At the PET-OMat-S (machine-learned potential) level, Li8Pb (I4/mmm) shows a mean atomic volume of 19.5 Å3/atom.
At the SevenNet-l3i5 (machine-learned potential) level, C₄H₇I₂NTe₂ (Cc) (+3.6% uniaxial strain along [001]) shows a mean atomic volume of 20.2 Å3/atom.
At the MACE-MPA-0 (machine-learned potential) level, Ga3 Rh4 Sc1 (R-3m) shows a mean atomic volume of 14.6 Å3/atom.
According to SevenNet-l3i5 (machine-learned potential), In3NP2 (P3m1) (-0.8% biaxial strain in the (0001) plane) has a mean atomic volume of 22.1 Å3/atom.
At the HSE level, Ca2 Li1 O6 Ru1 (I4/m) (remark: doubtful: the cells may differ in a second way, such as a distortion that only some of them made, so their differences needn't come from the stated change) shows a mean atomic volume of 11.0 Å3/atom.
According to GGA-PBEsol, Pb2 S3 Te1 Zn2 (Amm2) (at 1 GPa) has a mean atomic volume of 26.4 Å3/atom.
According to GGA-PBEsol, B2 magnesia (at 4 GPa) has a mean atomic volume of 8.9 Å3/atom. In the lab, MgO (Fm-3m) at ambient pressure shows a volume of 9.35 Å³/atom (300 K, diffraction).
According to r²SCAN, Cr1 O2 Sr1 (P4/mmm) has a mean atomic volume of 13.6 Å3/atom.
According to r²SCAN, Cd4 S7 Sn3 (Imm2) has a mean atomic volume of 22.2 Å3/atom.
At the HSE06+D3 level, Bi3 In1 S6 (R3m) (at 1 GPa) shows a mean atomic volume of 24.6 Å3/atom.
At the r²SCAN level, ordered InP₀.₅As₀.₅ (P-4m2) shows a mean atomic volume of 27.1 Å3/atom.
According to SevenNet-0 (machine-learned potential), Sc4RuCo (P4/mmm) (+1.5% biaxial strain in the (001) plane) has a mean atomic volume of 19.7 Å3/atom.